With PET-OMAD-S (machine-learned potential), we obtain for Hf2CSi [R-3m] a volume of 15.3 Å³/atom.
With DFT (PBE), we obtain for CSi2 [C2/m] a volume of 13.5 Å³/atom.
With DFT (PBE), we obtain for Zn8S7Se [Pm] a volume of 20.6 Å³/atom.
Calculations on B2 CuZr ((111)-plane biaxial strain: -2%) with EAM (force field) yield a volume of 16.3 Å³/atom.
With PET-OMat-S (machine-learned potential), we obtain for PdAu3Ag [P3m1] a volume of 19.7 Å³/atom.
With optB86b-vdW, we obtain for Cd2HgS2Se [P3m1] ((0001)-plane biaxial strain: -0.8%) a volume of 26.7 Å³/atom.
With DFT (PBE), we obtain for WP2 [Cmc2_1] a volume of 14.9 Å³/atom. When it is measured, the volume is 14.64 Å³/atom (diffraction).
Calculations on Au4NF [P-43m] with PW91 yield a volume of 19.3 Å³/atom.
Calculations on TiN (at 6 gigapascals) with DFT (PBEsol) yield a volume of 9.1 Å³/atom. As measured, TiN (Fm-3m) at ambient pressure has a volume of 9.49 Å³/atom (diffraction).
Calculations on CdCrSSe [R3m] with SevenNet-0 (machine-learned potential) (remark: doubtful: it relaxed to a cell whose proportions differ from the given one's by over 8%) yield a volume of 20.1 Å³/atom.
With DFT (PBEsol), we obtain for TiWO5 [I4mm] a volume of 17.4 Å³/atom.
With DFT-LDA, we obtain for NbPt2Ti3 [Pmc21] a volume of 15.6 Å³/atom.
With DFT (PBEsol), we obtain for MnFeCo2 [Imm2] a volume of 11.1 Å³/atom.
With PBE+D3(BJ), we obtain for In3GaSe3S [P3m1] (-1% biaxial strain in the (0001) plane) a volume of 26.9 Å³/atom.
With DFT (PBE), we obtain for Fe2Co3Ni3 [Pmmm] (-2.4% uniaxial strain along [100]) a volume of 11.0 Å³/atom.
With DFT (PBE), we obtain for NbZrP [Pnma] a volume of 17.5 Å³/atom. Experimentally, it has a volume of 17.08 Å³/atom (diffraction).
Calculations on NbMoS3Se [P3m1] with GFN1-xTB (tight binding) yield a volume of 17.4 Å³/atom.
With PBE+D3(BJ), we obtain for MoSTe [P3m1] ((0001)-plane biaxial strain: +1%) a volume of 20.8 Å³/atom.
Calculations on SiSn [R-3m] with GFN1-xTB (tight binding) yield a volume of 27.3 Å³/atom.
With DFT (PBEsol), we obtain for NiAgCu2 [Pmm2] a volume of 12.5 Å³/atom.
With DFT (PBE), we obtain for K2Mn5Sn3 [I4/mmm] a volume of 24.4 Å³/atom.
With PET-MAD-S 1.6+D3(BJ) (machine-learned potential), we obtain for Cd2ZnCl6 [P-3m1] (+4.5% uniaxial strain along [11-20]) a volume of 23.8 Å³/atom.
Calculations on Ce2HfO6 [Immm] with MACE-MPA-0 (machine-learned potential) yield a volume of 12.7 Å³/atom.
Calculations on Co2Ni2SiGe3 [Pm] (under uniaxial strain of -1% in the [010] direction) with DFT (PBEsol) yield a volume of 12.6 Å³/atom.
With PET-OMat-S (machine-learned potential), we obtain for wurtzite InSb a volume of 36.5 Å³/atom. Experiment gives InSb (F-43m) a volume of 34.12 Å³/atom (diffraction).
Calculations on Sc2Ge2Te5 [P-3m1] (under uniaxial strain of -1.2% in the [0001] direction) with rev-vdW-DF2 yield a volume of 28.3 Å³/atom.
Calculations on Pd2AuIn [Fm-3m] (at 2.5 gigapascals) with PET-MAD-S 1.6 (machine-learned potential) yield a volume of 16.5 Å³/atom.
With DFT (PBEsol), we obtain for CsCl-type LuAu a volume of 21.1 Å³/atom. Experimentally, it has a volume of 21.35 Å³/atom (diffraction).
With r2SCAN meta-GGA, we obtain for cubic SnTe a volume of 32.2 Å³/atom. When it is measured, the volume is 31.45 Å³/atom (diffraction).
Calculations on Pd3Au3Sn2 [Pmm2] (at 8 gigapascals) with r2SCAN meta-GGA yield a volume of 16.6 Å³/atom.
With DFT (PBE), we obtain for Dy2La3CoPb3 [P6_3/mcm] a volume of 30.0 Å³/atom.
With AM05, we obtain for CoCuGeSi [Pmc2_1] (under uniaxial strain of +2.4% in the [010] direction) a volume of 12.9 Å³/atom.